Simulation summary

At the GFN1-xTB (tight binding) level, B₄P₃N (No. 215) shows a calculated Vickers hardness (empirical relation) of 24.13 GPa, a speed of sound (longitudinal, polycrystalline) of 11.64 km s⁻¹, a shear sound speed (polycrystalline) of 7.281 km s⁻¹ and an elastic Debye temperature θ_D of 1096 K.
According to r2SCAN, diamond-cubic Ge (Fd-3m) has a calculated Vickers hardness (empirical relation) of 8.304 GPa, a speed of sound (longitudinal, polycrystalline) of 5.260 km s⁻¹, a shear sound speed (polycrystalline) of 3.231 km s⁻¹ and an elastic Debye temperature θ_D of 373.9 K. Experiment gives Ge (Fd-3m) a Knoop hardness of 7.65 GPa, a longitudinal speed of sound of 5400 m/s (low frequency), a transverse speed of sound of 3.1 km/s (293 K) and a Debye temperature of 375 K (0 K, from elastic constants).
According to r2SCAN+rVV10, zinc blende indium monoantimonide (No. 216) has a calculated Vickers hardness (empirical relation) of 3.345 GPa, a speed of sound (longitudinal, polycrystalline) of 3.633 km s⁻¹, a shear sound speed (polycrystalline) of 1.980 km s⁻¹ and an elastic Debye temperature θ_D of 201.5 K. In experiments on it, the Knoop hardness is 223 kgf/mm² (zincblende, 300 K), the longitudinal speed of sound is 3.66 km/s (298 K), the transverse speed of sound is 1.91 km/s (293 K) and the Debye temperature is 200 K (zincblende, from elastic constants).
According to PET-MAD-S 1.6 (machine-learned potential), B3 aluminium antimonide has a calculated Vickers hardness (empirical relation) of 3.969 GPa, a speed of sound (longitudinal, polycrystalline) of 4.536 km s⁻¹, a shear sound speed (polycrystalline) of 2.509 km s⁻¹ and an elastic Debye temperature θ_D of 269.1 K. In the lab, it shows a Knoop hardness of 4 GPa, a longitudinal speed of sound of 4.91 km/s, a transverse speed of sound of 2.84 km/s and a Debye temperature of 292 K.
According to MACE-MPA-0 (machine-learned potential), Al₄PN₃ (No. 215) has a calculated Vickers hardness (empirical relation) of 10.71 GPa, a speed of sound (longitudinal, polycrystalline) of 9.105 km s⁻¹, a shear sound speed (polycrystalline) of 4.877 km s⁻¹ and an elastic Debye temperature θ_D of 697.0 K.
At the PBEsol level, zinc-blende GaSb (F-43m) shows a calculated Vickers hardness (empirical relation) of 4.649 GPa, a speed of sound (longitudinal, polycrystalline) of 4.084 km s⁻¹, a shear sound speed (polycrystalline) of 2.351 km s⁻¹ and an elastic Debye temperature θ_D of 254.3 K. As measured, it has a Knoop hardness of 448 kgf/mm², or 4.39 GPa (single crystal), a longitudinal speed of sound of 4.3 km/s, a transverse speed of sound of 2.52 km/s and a Debye temperature of 266.1 K (zincblende, from elastic constants, referred to 0 K).
At the PET-OMAD-S (machine-learned potential) level, zinc blende indium monophosphide shows a calculated Vickers hardness (empirical relation) of 4.773 GPa, a speed of sound (longitudinal, polycrystalline) of 4.709 km s⁻¹, a shear sound speed (polycrystalline) of 2.577 km s⁻¹ and an elastic Debye temperature θ_D of 290.9 K. Experimentally, it has a microindentation hardness of 4.1 GPa, a longitudinal speed of sound of 5.13 km/s, a transverse speed of sound of 3.1 km/s and a Debye temperature of 420 K.
At the revPBE level, Ga₃InSb₄ (No. 215) (remark: doubtful) shows a calculated Vickers hardness (empirical relation) of 3.426 GPa, a speed of sound (longitudinal, polycrystalline) of 3.753 km s⁻¹, a shear sound speed (polycrystalline) of 2.107 km s⁻¹ and an elastic Debye temperature θ_D of 217.8 K.
At the r2SCAN+rVV10 level, Sn₇Si (No. 215) (remark: doubtful) shows a calculated Vickers hardness (empirical relation) of 3.179 GPa, a speed of sound (longitudinal, polycrystalline) of 3.780 km s⁻¹, a shear sound speed (polycrystalline) of 1.970 km s⁻¹ and an elastic Debye temperature θ_D of 204.8 K.